monoclinic InAlSb2 in #6, point defect V_Al[0] (site 1 of 3), 48-atom cell | HSE06 hybrid DFT | calculated maximum bandgap in the neighbourhood of the Fermi energy 0.918 eV | calculated energy gap between occupied and unoccupied states 0.000 eV
monoclinic Ge3Si in #5 | HSE06 hybrid DFT | calculated maximum bandgap in the neighbourhood of the Fermi energy 1.183 eV | calculated energy gap between occupied and unoccupied states 1.183 eV
monoclinic La4N2Se3 in #15 | HSE06 hybrid DFT | calculated maximum bandgap in the neighbourhood of the Fermi energy 2.402 eV | calculated energy gap between occupied and unoccupied states 2.402 eV
Rb4Au2SbBi in Amm2, neutral Sb vacancy, 32-atom cell | r2SCAN+D3(BJ) (remark: doubtful) | calculated maximum bandgap in the neighbourhood of the Fermi energy 0.629 eV
tetragonal Al2SSe2 in #109, point defect V_Al[0], 30-atom cell | r2SCAN+D4 | calculated maximum bandgap in the neighbourhood of the Fermi energy 1.744 eV | calculated energy gap between occupied and unoccupied states 0.000 eV
trigonal magnesium orthosilicate in #164, point defect Sb_Si, 1 in 6 | DD-r2SCANH (remark: doubtful) | calculated maximum bandgap in the neighbourhood of the Fermi energy 3.496 eV; vs observed: undoped Mg2SiO4 (forsterite, Pnma): band gap = 8.4 eV (single crystal)
alpha-arsenic triselenide, point defect Pb_As (site 2 of 2), 1 in 16 | vdW-DF-cx | calculated maximum bandgap in the neighbourhood of the Fermi energy 1.008 eV | calculated energy gap between occupied and unoccupied states 0.000 eV; vs observed: undoped As2Se3 (monoclinic, P21/c): optical gap = 2.0 eV (single crystal, 10 K, direct-transition fit to absorption edge)
trigonal KGeO6I in #149, point defect I_i[0], 54-atom cell | CAM-B3LYP | calculated maximum bandgap in the neighbourhood of the Fermi energy 3.022 eV | calculated energy gap between occupied and unoccupied states 1.502 eV | net magnetic moment of the simulation cell (spin only) 1 μB | maximum site-projected spin moment 0.080 μB
tetragonal Be4SeTe3 in #115, point defect P_Se, 1 in 8 | TPSS | calculated maximum bandgap in the neighbourhood of the Fermi energy 1.989 eV | calculated energy gap between occupied and unoccupied states 0.000 eV
tetragonal Ba2Ag2SeTeF2 in #99 | DD-r2SCANH | calculated maximum bandgap in the neighbourhood of the Fermi energy 2.850 eV | calculated energy gap between occupied and unoccupied states 2.850 eV
tetragonal ScAgTe2 in #113, point defect V_Te[0], 32-atom cell | evGW0@r2SCAN | calculated maximum bandgap in the neighbourhood of the Fermi energy 1.438 eV | calculated energy gap between occupied and unoccupied states 1.438 eV
trigonal RbMnO6I in #149 | B3LYP | calculated maximum bandgap in the neighbourhood of the Fermi energy 3.551 eV | calculated energy gap between occupied and unoccupied states 3.551 eV | maximum site-projected spin moment 2.856 μB
hexagonal Ta3TeI7 in #186, point defect Br_I (site 2 of 3), 1 in 28 | PBE0 | calculated maximum bandgap in the neighbourhood of the Fermi energy 1.927 eV | calculated energy gap between occupied and unoccupied states 1.927 eV
orthorhombic CdZnSSe in #25 | HSE06 hybrid DFT | calculated maximum bandgap in the neighbourhood of the Fermi energy 2.058 eV | calculated energy gap between occupied and unoccupied states 2.058 eV; vs observed: Cd0.5Zn0.5S0.5Se0.5 (wurtzite, P63mc): band gap = 2.43 eV (film, 300 K, optical transmission)
rhombohedral BaCaBiBr in #166 | HSE12 | calculated maximum bandgap in the neighbourhood of the Fermi energy 2.718 eV | calculated energy gap between occupied and unoccupied states 2.718 eV
monoclinic AlAsSe3 in #12, point defect V_Se[0] (next to 2 As), 30-atom cell | DD-RSH-CAM (remark: doubtful: the cell, or its vacuum, may be too small for this result) | calculated maximum bandgap in the neighbourhood of the Fermi energy 0.482 eV | calculated energy gap between occupied and unoccupied states 0.482 eV